DFT (PBEsol) predicts that Li2CuN (P3m1) (+3% uniaxial strain along [11-20]) has a lattice parameter a of 3.627 Å, a unit-cell edge length c of 7.493 Å, a ρ of 3.491 g cm⁻³, a mean distance to the closest neighbouring atom of 1.969 Å, a min. Li–1NN distance of 1.887 Å and a longest Li bond length in the first coordination shell of 2.507 Å.

DFT (PBEsol) gives Se₂Sn (I4̄2d, tetragonal) a ρ of 5.082 g cm⁻³, a mean distance to the closest neighbouring atom of 2.553 Å, a lattice parameter a of 5.786 Å, a unit-cell edge length c of 10.80 Å and a ⟨d⟩ from the Se site to its 2 NNs of 2.553 Å. As measured, Se2Sn (trigonal, P-3m1) has a density of 6.01 g/cm³.

r²SCAN+D3(BJ) predicts that Cl₂Se₃ (P2₁/c, monoclinic) has a mean atomic volume of 26.2 A^3/atom.

AM05 gives GeTe (P6₃/mmc, hexagonal) (remark: doubtful: it includes the strain energy of another functional's geometry) a total energy with respect to the NaCl-type structure of 56.63 meV/atom.

DFT (PBE) predicts that LiMnS2 (R-3m) (remark: not the ground state) has a mean atomic volume of 16.3 A^3/atom.

DFT (PBEsol) predicts that Co₆Ge₅NiZr (P6̄m2, hexagonal) has a largest local spin magnetic moment μ_spin of 0.226 Bohr magnetons.

PBE0@PBE gives a nanosheet of GeSb₂SeTe₃ (remark: doubtful) an electron affinity χ of 4.53 eV.

GW (G₀W₀@PBE) predicts that GaInN₂ (P3m1, trigonal) has a computed smallest direct gap of 0.745 eV. In the lab, In0.5Ga0.5N (alloy, wurtzite, P63mc) shows a band gap of 1.75 eV (film, 295 K, optical absorption).

PET-MAD-S 1.6 (machine-learned potential) gives Al₂CS (R3m, rhombohedral) an E_form of -0.62 eV/atom.

DFT (PBE) gives AlGa₂InO₆ (R3, rhombohedral) (under biaxial strain of -1% in the (0001) plane) a mean atomic volume of 10.3 A^3/atom.

DFT (PBE) predicts that CuLaO₄Y (Aem2, orthorhombic) (under biaxial strain of +1.2% in the (010) plane) has a longest La bond length in the first coordination shell of 2.936 Å and an ε_zz (z normal to the (010) plane) of -1.066 %.

PET-OMat-S (machine-learned potential) gives Au₂InSb₃ (P3m1, trigonal) a mean atomic volume of 31.0 A^3/atom.

DFT (PBE) predicts that AlAsIn₂Sb₂ (Pm, monoclinic) (under biaxial strain of -0.5% in the (010) plane) has a strain energy E_s of 0.458 meV/atom and an avg. in-plane stress (+ = tension) of -0.454 GPa.

DFT (PBE) gives Nd₃Tl (Pm3̄m, cubic) an E_form of -0.25 eV/atom.

r²SCAN+rVV10 gives FeKSe₂ (C2/c, monoclinic) a largest local spin magnetic moment μ_spin of 3.333 Bohr magnetons. Experiment gives it an ordered moment of 3 μB (powder, for Fe, neutron diffraction).

TPSS predicts that MoNbS₈W₂ (P3m1, trigonal) (remark: doubtful) has a D(E) averaged from about 0.4 eV below to about 0.4 eV above E_F of 0.184 states/eV per atom.

vdW-DF-cx predicts that a nanosheet of ClFe₂P has a net magnetic moment μ of 1.11 μB/atom.

DFT (PBE) predicts that GeMgO₃ (R3̄, rhombohedral) (in the MgTiO₃ lattice) has a mean distance to the closest neighbouring atom of 1.946 Å and a ⟨d⟩ from the Ge site to its 3 NNs of 1.915 Å.

DFT (PBE) gives hcp Pd (P6₃/mmc, hexagonal) a mean atomic volume of 15.4 A^3/atom. In the lab, Pd (Fm-3m) shows a volume of 14.71 Å³/atom (diffraction).

DFT (PBE) predicts that AlInN₃Y (P3m1, trigonal) has a harmonic average of the effective mass of holes over crystal directions of 0.682 m₀.

optB88-vdW gives AgAuSn₂ (P3m1, trigonal) a D(E) averaged from about 0.4 eV below to about 0.4 eV above E_F of 0.361 states/eV per atom.

LAK gives Al₅Nb (P6₃22, hexagonal) a mean atomic volume of 16.2 A^3/atom.

PET-OMAD-S (machine-learned potential) predicts that CdHgS₄Zn₂ (P3m1, trigonal) (under biaxial strain of +2% in the (0001) plane) has a mean atomic volume of 22.6 A^3/atom.

DFT-LDA predicts that AgAsO₂ (C2, monoclinic) (+1.5% axial strain along [001] at fixed cross-section) has a computed smallest direct gap of 2.381 eV.